Simulation summary

formula; space group; case; theory; remark; result; measured
Pb2BiTaO6; Pmm2; -; rVV10; without LO-TO splitting; top zone-centre optical mode 777 1/cm; -
TlBr; Pm-3m; on the lattice of TlCl; DFT-r2SCAN; -; m_h* (harmonic average over directions) 0.307 m_0; unstrained TlBr (cubic, Pm-3m): hole mass = 0.7 m_e (polaron)
YSiGeNbO8; I-4m2, No. 119; -; DFT-r2SCAN; -; cell volume per atom 11.5 Å³ per atom; -
Ti3InN4; Pm-3m, No. 221; -; DFT-r2SCAN; doubtful; G_H 148.3 GPa; -
YSc3Ga3N7; R3m, No. 160; -; DFT-PBEsol; -; effective mass of electrons 0.35 m_0; -
Sr2HfPbO6; P4/mmm, No. 123; -; DFT-PBEsol; -; cell volume per atom 14.4 Å³ per atom; -
MoSeS; P-3m1, No. 164; +3.6% biaxial strain in the (0001) plane, other dimensions held; DFT (LDA); -; calculated minimum direct energy gap 1.258 eV; -
RbBe2BO3F2; R32, No. 155; -3% uniaxial strain along [0001], other dimensions held; mBJ; -; effective mass of electrons 0.64 m_0; -
β-NaFeO2-type MgSiN2; -; +1.2% uniaxial strain along [010]; PBE+D3(BJ); -; cell volume per atom 10.6 Å³ per atom; -
SnSiC2; P3m1, No. 156; -; DFT-PBEsol; -; "frequency of the lowest Γ-point optical mode (negative values denote imaginary frequencies) 81.95 1/cm; relative permittivity ε_r (electronic contribution, averaged over directions) 8.371; isotropically averaged refractive index n(λ → ∞) 2.893"; -
Ti3AlC; Pm-3m, No. 221; -; PET-MAD-S 1.6 (machine-learned potential); -; E_f -0.70 eV/atom; -
laitakarite (Bi4Se3); -; +1% biaxial strain in the (11-20) plane; PBE+D3(BJ); -; "c 39.91 angstrom; crystal density 8.437 g cm⁻³; mean NN distance 2.961 angstrom; shortest bond length from Se to its first coordination sphere 2.898 angstrom; longest Se bond length in the first coordination shell 3.094 angstrom; out-of-plane strain normal to (11-20) -0.754 %"; unstrained Bi4Se3 (hexagonal axes, R-3m): a = 4.27, c = 40 Å (single crystal, X-ray diffraction)
Al4Te2SeS; P3m1, No. 156; at 4 GPa; PBE+D3(BJ); -; cell volume per atom 24.1 Å³ per atom; -
Rb2MnTe2; Ibam, No. 72; -; DFT-PBE; -; "crystal density 3.895 g cm⁻³; mean NN distance 3.159 angstrom; unit cell dimension a 7.734 angstrom; b-axis length 14.83 angstrom; c 7.154 angstrom; mean Te-site bond distance (CN = 2) 2.770 angstrom"; a = 7.667, b = 14.571, c = 6.996 Å (diffraction, on the paper's own axes)
TiCoNi2Al2; Amm2, No. 38; +0.8% uniaxial strain along [010]; DFT-r2SCAN; -; cell volume per atom 12.4 Å³ per atom; -
α-Ga2O3; R-3c, No. 167; -; DFT-PBEsol; -; static dielectric constant ε_0 15.0; Ga2O3 (alpha, corundum, R-3c): static permittivity = 12.14 (film, in the basal plane, 300 K, infrared ellipsometry with LST relation)
Hf3ZrO8; P-1, No. 2; -; DFT-PBE; -; cell volume per atom 11.3 Å³ per atom; -
Sr2TaHfO6; P4/mmm, No. 123; at 5 GPa; DFT-r2SCAN; -; calculated E_g 0.00 eV; -
Sn5Ge3O8; Imm2, No. 44; -; DFT-r2SCAN; doubtful: it includes the strain energy of another functional's geometry; E_f -1.25 eV/atom; -
HfTaV4; R-3m; -4.5% biaxial strain in the (11-20) plane, other dimensions held; PET-MAD-S 1.6 (machine-learned potential); -; "energy difference ΔE with respect to the unstrained lattice 66.63 meV/atom; average in-plane stress (tensile positive) -16.97 GPa"; -
WHfS2Se2; P-6m2; -; DFT (LDA); -; electronic density of states near the Fermi level (within about 0.2 eV) 0.215 states/eV per atom; -
MgGeN2; P3m1, No. 156; +1.5% uniaxial strain along [0001]; WC; -; calculated minimum direct energy gap 0.253 eV; MgGeN2 (Pna21): band gap = 4.28 eV (film, optical transmittance)
Sn3SiO8; R-3; -; DFT-PBEsol; -; cell volume per atom 10.1 Å³ per atom; -
Mo4STe7; Pm, No. 6; -; rev-vdW-DF2; -; effective mass of electrons 0.62 m_0; -
Zn2Al3InSe8; C2, No. 5; -; DFT-PBE; doubtful: it includes the strain energy of another functional's geometry; E_f -0.76 eV/atom; -
SnSi; Pmma; -; RPBE; -; electronic density of states near the Fermi level (within about 0.2 eV) 0.124 states/eV per atom; -
NaCl-type SrS; -; -; PET-OMAD-S (machine-learned potential); -; cell volume per atom 26.6 Å³ per atom; volume = 27.14 Å³/atom (diffraction)
AlH2F; P4/mmm; -; SCAN; -; calculated minimum direct energy gap 4.441 eV; -
MgZnSe2; P3m1, No. 156; P3m1 order with 38% unlike pairs; DFT-PBE; -; energy measured from that of the P3m1 ordering with an unlike-pair fraction of 25% 2.161 meV/atom; -
SnAsGe2; Pmm2, No. 25; -; DFT-PBEsol; -; "crystal density 6.755 g cm⁻³; mean NN distance 2.756 angstrom; unit cell dimension a 5.361 angstrom; b-axis length 5.383 angstrom; c 2.887 angstrom; mean As-site bond distance (CN = 6) 2.808 angstrom"; -
InSbSeTe2; -; freestanding sheet, on the lattice of BiSbSeTe2; DFT-PBE; -; calculated E_g 0.58 eV; -
KLaTi2O6; I-42m, No. 121; -; PBE+rVV10L; -; calculated minimum direct energy gap 1.966 eV; -